pyrite-type RhSe<sub>2</sub> by PET-OMAD-S (machine-learned potential) -> polycrystalline P-wave velocity 4.863 km/s, polycrystalline transverse sound velocity 2.469 km/s, θ<sub>D</sub>^el 315.1 K
vacancy-ordered double perovskite Cs<sub>2</sub>SnCl<sub>6</sub> (Fm-3m, No. 225), biaxial ε<sub>∥</sub> = -0.5%, (001) plane by PBEsol (remark: doubtful) -> hole eff. mass (directional harmonic avg.) 1.635 m0
cubic BaF<sub>2</sub> by LDA -> isotropic shear modulus μ (Hill approximation) 27.08 GPa, Hill Young's modulus E<sub>H</sub> 72.17 GPa, second-order elastic constant C<sub>11</sub> 105.1 GPa, second-order elastic constant C<sub>12</sub> 55.24 GPa, second-order elastic constant C<sub>44</sub> 28.61 GPa, Poisson's ratio (Hill) 0.333; vs expt.: shear modulus 25.1 GPa (frankdicksonite, 298 K), Young's modulus 65.3 GPa (single crystal, in the (111) plane, from single-crystal elastic compliances), C11 90.7 GPa (293 K), C12 41 GPa (293 K), C44 25.68 GPa (single crystal, 298 K), Poisson's ratio 0.31 (cubic, 293 K, polycrystal average from single-crystal data)
SrCl2 (Pnnm) by PBE -> θ<sub>D</sub>^el 178.5 K; vs expt.: SrCl2 (fluorite, Fm-3m): Debye temperature 235.7 K (single crystal, 300 K, from elastic constants, isotropic Hill average from single-crystal elastic constants, ultrasonic pulse)
wurtzite BeSe (P63mc) by PBEsol -> second-order elastic constant C<sub>13</sub> 32.59 GPa, second-order elastic constant C<sub>33</sub> 182.2 GPa, second-order elastic constant C<sub>44</sub> 44.16 GPa, Poisson's ratio (Hill) 0.230, polycrystalline P-wave velocity 5.900 km/s, polycrystalline transverse sound velocity 3.495 km/s
tetragonal Al<sub>2</sub>PSb (P-4m2, No. 115), +0.75% [001] uniaxial strain by PBEsol -> computed lowest direct band-gap energy E<sub>dir</sub> 0.550 eV
YGa2 (P6/mmm) by PBEsol -> second-order elastic constant C<sub>13</sub> 46.21 GPa, second-order elastic constant C<sub>33</sub> 97.76 GPa, second-order elastic constant C<sub>44</sub> 63.09 GPa, Poisson's ratio (Hill) 0.208, polycrystalline P-wave velocity 5.062 km/s, polycrystalline transverse sound velocity 3.073 km/s
tetragonal Nb-Ru-Rh-Al compound NbRuRhAl (P4mm, No. 99) by PBEsol -> θ<sub>D</sub>^el 432.1 K
cubic W-Ni compound W<sub>3</sub>Ni (Pm-3m, No. 221) by TPSS -> D(E) averaged from about 0.2 eV below to about 0.2 eV above E<sub>F</sub> 0.776 states/eV per atom, mean Fermi velocity ⟨v<sub>F</sub>⟩ 5.344 10⁵ m/s
O3-type NaCoO<sub>2</sub> by LDA -> computed band gap E<sub>g</sub> 0.7 eV
trigonal PbSb<sub>2</sub>O<sub>6</sub> (P-31m, No. 162), biaxial ε<sub>∥</sub> = -1%, (0001) plane by PBEsol -> hole eff. mass (directional harmonic avg.) 0.657 m0, strain energy 2.648 meV/atom, average of the two in-plane principal stresses (tension taken as positive) -2.743 GPa
cubic Al-In compound AlIn<sub>3</sub> (Pm-3m, No. 221) by PBE -> formation enthalpy 0.1 eV per atom
tetragonal scandium aluminum nitride ScAlN<sub>2</sub> (P4/mmm, No. 123), +1.2% [110] uniaxial strain by LDA -> hole eff. mass (directional harmonic avg.) 0.256 m0, strain energy 1.588 meV/atom, uniaxial normal stress (compression negative) 4.297 GPa
trigonal AlBNP (P3m1, No. 156), -1.5% [1-100] uniaxial strain by PBEsol -> isotropic shear modulus μ (Hill approximation) 115.7 GPa, Hill Young's modulus E<sub>H</sub> 285.3 GPa, strain energy 2.806 meV/atom, uniaxial normal stress (compression negative) -5.192 GPa, Poisson's ratio (Hill) 0.233
Sc3BPb (Pm-3m) by PET-OMAD-S (machine-learned potential) -> isotropic shear modulus μ (Hill approximation) 68.40 GPa, Hill Young's modulus E<sub>H</sub> 159.7 GPa, second-order elastic constant C<sub>11</sub> 191.8 GPa, second-order elastic constant C<sub>12</sub> 24.19 GPa, second-order elastic constant C<sub>44</sub> 59.70 GPa, Poisson's ratio (Hill) 0.168
tetragonal potassium palladium bromide K<sub>2</sub>PdBr<sub>4</sub> (P4/mmm, No. 123) by PBE0 -> computed lowest direct band-gap energy E<sub>dir</sub> 3.287 eV; vs expt.: optical gap 1.82 eV (single crystal, 8 K, optical absorption)
cubic zinc mercury telluride Zn<sub>3</sub>HgTe<sub>4</sub> (P-43m, No. 215) by PBEsol -> mean atomic volume 29 A^3/atom
orthorhombic Sr-Sn compound SrSn (Cmcm, No. 63) by PBEsol -> D(E) averaged from about 0.2 eV below to about 0.2 eV above E<sub>F</sub> 0.498 states/eV per atom, isotropic shear modulus μ (Hill approximation) 22.67 GPa, Hill Young's modulus E<sub>H</sub> 56.26 GPa, Poisson's ratio (Hill) 0.241, polycrystalline P-wave velocity 3.614 km/s, polycrystalline transverse sound velocity 2.111 km/s
rhombohedral lead tin sulfide PbSnS<sub>2</sub> (R-3m, No. 166) by PBEsol -> a 4.116 Å, cell length c 20.17 Å, mass density 6.563 g/cm^3, mean nearest-neighbour (NN) spacing 2.894 Å; vs expt.: PbSnS2 (teallite, Pnma): density 6.36 g/cm³ (measured on mineral)
cubic BN (F-43m, No. 216) by PBEsol -> average κ<sub>L</sub> at room temperature 901.6 W/(m·K), lattice thermal conductivity (κ<sub>xx</sub> + κ<sub>yy</sub> + κ<sub>zz</sub>)/3 at room temperature with one isotope per element 1919 W/(m·K); vs expt.: thermal conductivity 7.6 W/(cm K) (zincblende, 298 K)
TiAgGa2 (P-6m2) by r2SCAN (remark: doubtful) -> electron mean free path λ (300 K) 4.993 nm
tetragonal calcium copper sulfide CaCuS<sub>2</sub> (P4/mmm, No. 123) by LDA -> mean atomic volume 19 A^3/atom
theta-TaN by MS2 -> mean atomic volume 11 A^3/atom; vs expt.: volume 10.78 Å³/atom (diffraction)
trigonal Pt-Cu-Al compound PtCuAl (P3m1, No. 156) by LDA -> formation enthalpy -0.4 eV per atom